DFT results

| Formula | Symmetry | System | Functional | Remark | Computed band gap E_g [eV] | lab value |
|---|---|---|---|---|---|---|
| CdHg₃Zn₃Te₇ | #160 | +1.2% biaxial strain in the (0001) plane | BLYP+D3(BJ) | doubtful: the gap is so narrow that the bands may be crossed or inverted | 0.1 | - |
| strontium oxide (SrO) | #194 | -2% biaxial strain in the (11-20) plane | DD-r²SCANH | - | 5.5 | unstrained SrO (Fm-3m): band gap = 5.7 eV |
| Cs2LiCrF6 | P-3m1 | - | HSE06 | - | 5.6 | - |
| MgZrCuRh | #111 | - | MS-PBEl | - | 0.0 | - |
| Mn₄Pt₂CuAg | #21 | - | HISS | - | 0.0 | - |
| ordered ZrS₀.₂Se₁.₈ | #156 | -3% biaxial strain in the (0001) plane, other dimensions held | TASK | - | 0.6 | - |
| KNiO₆I | #149 | - | vdW-DF-C09 | - | 1.2 | - |
| Ti₄N₅ | #12 | on the lattice of Zr4N5 | HSE06 | - | 0.0 | - |
| ordered Cs₀.₅Na₀.₅Br | #129 | +1.5% biaxial strain in the (001) plane | HSE06 | - | 5.1 | - |
| CH8N4O4Te | P-1 | +1% biaxial strain in the (100) plane | RS-DDH | - | 6.1 | - |
| Sr₂SiPtO₆ | #87 | on the lattice of Sr2TiPtO6 | HSE06 | - | 1.4 | - |
| YTeSe₂O | #129 | on the lattice of LaTeSe2O | HSE06 | - | 0.0 | - |
| WTe2 | P-6m2 | -0.5% biaxial strain in the (0001) plane | HSE03 | - | 1.2 | WTe2 (1T' monolayer, Pmn21): band gap = 0.06 eV (monolayer, film, ARPES) |
| CaHfNb2O8 | I-4m2 | - | HSE06 | - | 5.0 | - |
| In2Sc3GaN6 | Pm | - | evGW@r²SCAN | - | 2.5 | - |
| CH₂ClI | #33 | -1% biaxial strain in the (001) plane | PBE0 | - | 5.3 | - |
| CdPb₄S₄Se | #160 | on the lattice of MgPb4S4Se | TPSS | - | 0.5 | - |
| VMnAl₂ | #123 | +3% biaxial strain in the (001) plane, other dimensions held | HISS | - | 0.0 | - |
| FeZn₁₃ | #12 | - | HSE06 | - | 0.0 | - |
| GdAgIn | #189 | on the lattice of GdCuIn | r2SCAN | - | 0.0 | - |
| MnAl₂HfO₆ | #146 | - | r2SCAN | not the ground state | 3.4 | - |
| ordered In₀.₅Al₀.₅As | #156 | -3% biaxial strain in the (11-20) plane | PBEsol | - | 0.7 | - |
| Y₂Co₃RhB₄C₂ | #21 | - | HSE06 | - | 0.0 | - |
| Sc2Cd | I4/mmm | - | AM05 | - | 0.0 | - |
| LaInHgS₃ | #63 | - | HSE06 | - | 1.1 | - |
| BaTaRhO6 | P312 | - | PBEsol+SOC | - | 0.0 | - |
| ordered Mg₀.₂₅Zn₀.₅Hg₀.₂₅S₀.₂₅Te₀.₇₅ | #6 | - | M06-2X | - | 3.5 | - |
| YZnIn | #187 | - | r2SCAN | - | 0.0 | - |
| Sc₂NO | #166 | - | r²SCAN+SOC | - | 0.0 | - |
| Pt₂Co₃Ni₂Al₇ | #10 | - | PBEsol+DMFT | - | 0.0 | - |
| PtAg₆ | #139 | on the lattice of NiAg6 | r2SCAN | - | 0.0 | - |
| MoAgCl₆ | #148 | +2% uniaxial strain along [1-100] | PBEsol+DMFT | - | 0.0 | - |